DFT results

According to r2SCAN meta-GGA, AlGa4ScN6 (space group P3m1, no. 156) has an atomic volume of 11.7 Å³ per atom.
At the r²SCAN+SOC level, Fe2Sr2OS2Cl2 (space group I4/mmm, no. 139) (uniaxially strained by +2% along [001], zero transverse strain) shows a theoretical bandgap of 0.00 eV.
At the DFT (PBEsol) level, tin carbide (space group P42/mnm, no. 136) (+1% axial strain in the [001] direction) shows a lowest q = 0 optical phonon frequency ν_opt (minus sign if imaginary) of 45.63 cm⁻¹.
At the rev-vdW-DF2 level, CuZnPt2Ba4Sb4 (space group Imm2, no. 44) (-3% axial strain in the [001] direction) shows a near-Fermi-level density of states (DOS, window half-width ≈ 0.4 eV) of 0.290 states/eV per atom.
According to HISS, CoNb (space group P2/m, no. 10) has a theoretical bandgap of 0.00 eV.
According to r²SCAN+SOC, AgScMg2 (space group P4mm, no. 99) has a ΔH_f of -0.14 eV/atom.
At the WC level, CaSr4Ba (space group P4/mmm, no. 123) shows an atomic volume of 48.3 Å³ per atom.
According to r2SCAN meta-GGA, InGaAs2 (space group Pmn21) has an atomic volume of 25.5 Å³ per atom.
According to SG4, ordered Sc0.625Al0.375N (space group P4mm, no. 99) (remark: doubtful: the gap is so narrow that the bands may be crossed or inverted) has a theoretical minimum direct band gap of 0.121 eV.
According to DFT (PBEsol), Hg3CdSSeTe2 (space group Cm, no. 8) (remark: without LO-TO splitting) has a highest optical phonon frequency at Γ of 248 cm⁻¹.
Experimentally, unstrained PbSe (Fm-3m) has a zone-centre TO phonon of 5.4 meV (far-infrared reflection). At the rVV10 level, rock-salt lead selenide (+6.75% shear deformation between [110] and [001]) (remark: without LO-TO splitting) shows a highest optical phonon frequency at Γ of 55 cm⁻¹.
When unstrained Cu3AsS4 (Pmn21) is measured, the band gap is 1.24 eV. According to HSE12s, Cu3AsS4 (space group Pmn21) (+0.5% biaxial strain in the (100) plane) has a theoretical bandgap of 1.67 eV.
According to r²SCAN+rVV10, ordered Ge0.625Si0.375 (space group Pm, no. 6) (ε_biax = +1.2% in the (001) plane) has a theoretical bandgap of 0.33 eV.
According to evGW0@r²SCAN, Bi2Sb2SeTe5 (space group C2/m, no. 12) has a theoretical bandgap of 0.41 eV.
According to PET-OMat-S (machine-learned potential), D019 Rh3Mo (space group P63/mmc, no. 194) has a ΔH_f of -0.27 eV/atom.
According to DFT (PBEsol), Re3Si4 (space group I4/mmm) has a near-Fermi-level density of states (DOS, window half-width ≈ 0.2 eV) of 0.394 states/eV per atom.
At the r2SCAN meta-GGA level, ordered Mg0.5Hg0.5Se (space group P-4m2, no. 115) shows an a-axis lattice constant of 4.315 Å, a c-axis length of 5.980 Å, a density of 5.709 g/cc, a mean nearest-neighbour distance of 2.600 Å, a shortest bond length from Se to its first coordination sphere of 2.573 Å and a longest center-to-vertex distance in the Se coordination polyhedron of 2.679 Å.
At the DFT (PBEsol) level, PdCu4Sb (space group F-43m) (+2.25% shear strain between [001] and [110]) (remark: without LO-TO splitting) shows a highest optical phonon frequency at Γ of 336 cm⁻¹.
According to MACE-MPA-0 (machine-learned potential), Hg4SSe3 (space group Cm) has a bulk modulus B_0 of 41 GPa.
According to GAM, NiAgGaAl (space group F-43m) has a ΔH_f of -0.22 eV/atom.
In experiments on La2O3 (P-3m1), the band gap is 6.0 eV (indirect, approximate). At the DSH level, hexagonal lanthanum oxide (space group P-3m1, no. 164) shows a theoretical bandgap of 6.34 eV.
According to rev-vdW-DF2, CuBa2 (space group I4/mmm, no. 139) (in the Ba2Ag lattice) has a theoretical bandgap of 0.00 eV.
At the optPBE-vdW level, In4GaAsSb4 (space group Imm2) (-2.4% biaxial strain in the (001) plane) shows an atomic volume of 33.4 Å³ per atom.
According to HSE06+D3(BJ), vanadium ditelluride (space group R3m, no. 160) (remark: without LO-TO splitting) has a highest optical phonon frequency at Γ of 327 cm⁻¹.
At the r²SCAN-L level, Pd2LaCaAs2 (space group P-3m1, no. 164) shows a near-Fermi-level density of states (DOS, window half-width ≈ 0.2 eV) of 0.293 states/eV per atom.
At the HSE06 hybrid DFT level, Cs4BeSb2 (space group R-3m) (on the lattice of Cs4BeAs2) shows a theoretical minimum direct band gap of 2.212 eV.
At the DFT (PBEsol) level, Ga2ScYN4 (space group C2/m, no. 12) shows a static relative permittivity of 43.9.
At the mBEEF level, Cs2Sr2PBi (space group P4mm, no. 99) (ε_biax = -1.5% in the (100) plane) shows an atomic volume of 44.2 Å³ per atom.
At the r2SCAN meta-GGA level, Al4RuSc5 (space group P4/mmm, no. 123) shows a ΔH_f of -0.56 eV/atom.
At the r²SCANh level, Zn2GeSiSb3As (space group P1) shows an atomic volume of 26.2 Å³ per atom.
At the r²SCAN+D3(BJ) level, Ga2Se2S (space group Cm, no. 8) (ε_biax = -1.5% in the (100) plane) shows an a-axis lattice constant of 19.41 Å, a lattice parameter b of 3.696 Å, a c-axis length of 6.060 Å, a density of 5.034 g/cc, a mean nearest-neighbour distance of 2.365 Å and a shortest bond length from S to its first coordination sphere of 2.283 Å.
According to HSE06 hybrid DFT, PdBa2 (space group I4/mmm, no. 139) (remark: without LO-TO splitting) has a highest optical phonon frequency at Γ of 98 cm⁻¹.